Cd$_2$SnSiAs$_4$ [I-4], tellurium atom occupying an arsenic lattice site (Te$_{\mathrm{As}}$)
functional: a hydrogen-like model (on r2SCAN+rVV10's band mass)
remark: a hydrogen-like estimate
E$_C$ − E$_D$ (HSE06): 0.00 eV
HSE06 energy separation between the deepest defect level and the nearest band edge: 0.00 eV

RaZn(CO3)2 [R-3], neutral O vacancy
functional: r2SCAN
total magnetic moment difference (cell with one vacancy minus perfect cell): 0.00 Bohr magnetons

Ba$_2$SiTe$_4$ [P2$_1$/m]
functional: a fit to the RPA's screening (on r2SCAN's bands)
inverse screening radius: 1.15 Å⁻¹

Zr$_2$Mo$_2$C$_3$ (zirconium molybdenum carbide) [C2/m]
functional: PBEsol
shear modulus: 114 GPa
Young's modulus: 291 GPa

YCuO$_3$ (yttrium copper oxide) [Pnma], (301) surface
functional: r2SCAN
remark: may be polar
γ$_{surf}$: 1.33 J m-2

Sr$_4$LaO(BO$_3$)$_3$ [Cm]
functional: G₀W₀@r2SCAN
calculated G₀W₀ quasiparticle band gap: 6.79 eV

Hf$_4$GaC$_2$ (hafnium gallium carbide) [Cmcm]
functional: r2SCAN
crystallographic density D$_x$: 12.19 g/cm³
energy above the convex hull of competing phases: 35 meV/atom
cohesive energy (E$_{coh}$): 7.05 eV per atom
electronic density of states at the Fermi level N(E$_F$): 0.41 per eV per atom

wolframite-type MgWO4 [P2/c]
functional: r2SCAN
electronic part of the relative permittivity (ε$_{el}$): 4.10
wavenumber of the lowest optical phonon at the Γ point: 98 cm^-1
frequency of the highest optical mode at the Γ point (LO–TO splitting included): 924 cm^-1

Ta$_2$CoSi$_2$ (tantalum cobalt silicide) [C2/m], dilute solid solution of iron
functional: r2SCAN
ΔH$_{sol}$(Fe on Co site): -0.29 eV
heat of solution of iron on the cobalt sublattice at the solubility limit: 0.16 eV
relaxation volume of Fe on the Co site: 0.6 Å^3

Sm5TlGa2 [I4/mcm], no spin
functional: r2SCAN
enthalpy of formation: -0.53 eV per atom

Nb$_3$AlN (niobium aluminum nitride) [Cmcm]
functional: r2SCAN
atomic volume: 14.7 Å^3/atom

Sc-Cr-Al compound Sc$_{16}$CrAl$_{47}$ [I4/mmm]
functional: r2SCAN
shear modulus: 80 GPa
Young's modulus: 188 GPa

ordered In$_{1.5}$Ga$_{0.5}$O$_3$ [R-3]
functional: G₀W₀@r2SCAN (with r2SCAN's spin-orbit coupling added)
calculated lowest direct energy gap at the G0W0 level including spin–orbit interaction: 3.49 eV
calculated difference between the direct and fundamental band gaps (G0W0+SOC): 0.10 eV

BaCuSn3 [I4mm]
functional: r2SCAN
crystallographic density D$_x$: 6.87 g/cm³
cohesive energy (E$_{coh}$): 3.56 eV per atom
electronic density of states at the Fermi level N(E$_F$): 0.25 per eV per atom

BaZrN$_2$ (barium zirconium nitride) [P4/nmm]
functional: r2SCAN
atomic volume: 18.3 Å^3/atom

Sr-Ca-Sn compound SrCaSn [Pnma], spin polarisation off
functional: r2SCAN
crystallographic density D$_x$: 3.99 g/cm³
cohesive energy (E$_{coh}$): 3.09 eV per atom
electronic density of states at the Fermi level N(E$_F$): 0.025 per eV per atom

La-Ni-In compound La$_5$Ni$_6$In$_{11}$ [Cmmm]
functional: r2SCAN
compression modulus: 80 GPa

Rb2Nb3F9 [C2/m]
functional: DD-r2SCANH with spin-orbit coupling
calculated band gap: 3.75 eV

LiDySe$_2$ (lithium dysprosium selenide) [R-3m]
functional: HSE06
remark: 4f levels left out
calculated direct band gap: 3.55 eV
calculated SOC-corrected band gap: 2.15 eV

Tl$_2$Mn$_3$F$_8$ (thallium manganese fluoride) [C2/m], (100) surface
functional: r2SCAN+U+rVV10
semi-local DFT electron affinity (EA): 1.70 eV
semilocal ionisation potential IP = E$_{vac}$ − E$_V$: 4.74 eV

Ag$_2$Al$_2$Te$_3$S [C2]
functional: r2SCAN+rVV10
remark: no self-trapped carrier was found
energy gain upon hole self-trapping: 0.00 eV

ZrMoSi (zirconium molybdenum silicide) [Pnma], (102) surface
functional: LDA
γ$_{surf}$: 2.75 J m-2

Mn$_3$Co$_8$Si$_5$ (manganese cobalt silicide) [Pm-3m], dilute solid solution of lithium
functional: r2SCAN
Li solution energy E$_{sol}$: -0.30 eV
dissolution energy of lithium at saturation: 0.19 eV
ΔV$_{rel}$(Li): -2.8 Å^3

Sr3P4 [Fdd2]
functional: r2SCAN
net magnetization: 0.00 μB per atom

mullite-type PbAlO(BO$_3$)
functional: HSE06
calculated band gap: 4.05 eV

Cs2MnF6 [Fm-3m], neutral Mn vacancy, Mn-rich
functional: r2SCAN+U
formation energy: 15.00 eV

YSeCl [Pmmn]
functional: an estimate of Ce³⁺'s light (PBEsol ΔSCF and a learned potential's force constants)
estimated ΔE$_{Stokes}$(Ce³⁺): 0.36 eV
estimated bandwidth of each component of the Ce³⁺ emission doublet at 300 K: 231 meV

Cs$_2$MgF$_4$ (cesium magnesium fluoride) [I4/mmm]
functional: r2SCAN
atomic volume: 18.4 Å^3/atom

Rb$_3$CoF$_6$ (rubidium cobalt fluoride) [Fm-3m]
functional: HSE06
calculated band gap: 5.57 eV

Mg2ZnO3 [P-3m1], (10-12) surface
functional: r2SCAN
E$_{vac}$ − E$_{VBM}$: 5.22 eV

ZnInAsTe [Cc], (010) surface
functional: HSE06, as a correction to r2SCAN+rVV10
HSE06 ionisation potential (IP): 5.38 eV
electron affinity χ of the lowest-energy surface calculated with HSE06: 4.00 eV

La3AgSnS7 [#173], (0001) slab
functional: r2SCAN
γ$_{surf}$: 0.70 J m-2